First-principles data

## trigonal In₂AlP₂As (space group P3m1, no. 156)
GW (G₀W₀@PBE) results
calculated band gap: 1.37 eV

## cubic Mo₂Co (space group Fm3̄m, no. 225), at 1.5 GPa
DFT-LDA results
lattice constant a: 5.622 Å
density: 9.377 g/cm³
mean distance to the nearest neighbour: 2.434 Å
shortest distance from Mo to its first shell of neighbours: 2.434 Å
longest distance from Mo to its first shell of neighbours: 2.434 Å
change in volume: -0.610 %

## TaSi (space group Cmmm)
PET-MAD-S 1.6 (machine-learned potential) results
volume: 15.7 Å³ per atom

## hexagonal zirconium nitride (ZrN) (space group P6₃/mmc, no. 194), +3% (0001) biaxial strain
PET-OMAD-S (machine-learned potential) results
lowest optical phonon at the zone centre (negative if imaginary): 159.1 cm⁻¹

## tetragonal CdSn₃O₄ (space group P4mm, no. 99)
DFT-LDA results
volume: 16.6 Å³ per atom

## CsRbI2 (space group P-3m1), on the lattice of CsRbBr2
GGA-PBEsol results
remark: without LO-TO splitting
top optical phonon: 111 cm⁻¹

## trigonal WMoSeTe₃ (space group P3m1, no. 156)
rev-vdW-DF2 results
remark: without LO-TO splitting
top optical phonon: 308 cm⁻¹

## MnP (space group Pnma)
AM05 results
remark: doubtful: the cells may be in different spin or electronic states, so their differences needn't come from the stated change
density of states within about 0.2 eV of the Fermi level: 1.044 states/eV per atom

## orthorhombic Ta₃CN₂ (space group Amm2, no. 38), -1.5% (001) biaxial strain
MACE-MPA-0 (machine-learned potential) results
volume: 11.4 Å³ per atom

## AlTaO4 (space group Cmc21)
GGA-PBE results
volume: 12.2 Å³ per atom
measured: AlTaO4 (C2/m): volume 11.73 Å³/atom (diffraction)

## CuAu-type InGaAs₂
GGA-PBE results
lattice constant a: 4.214 Å
lattice constant c: 5.996 Å
density: 5.215 g/cm³
mean distance to the nearest neighbour: 2.554 Å
shortest distance from Ga to its first shell of neighbours: 2.521 Å
longest distance from Ga to its first shell of neighbours: 2.521 Å

## trigonal InGaAlP₃ (space group P3m1, no. 156), -2% (0001) biaxial strain
PET-OMat-S (machine-learned potential) results
volume: 22.0 Å³ per atom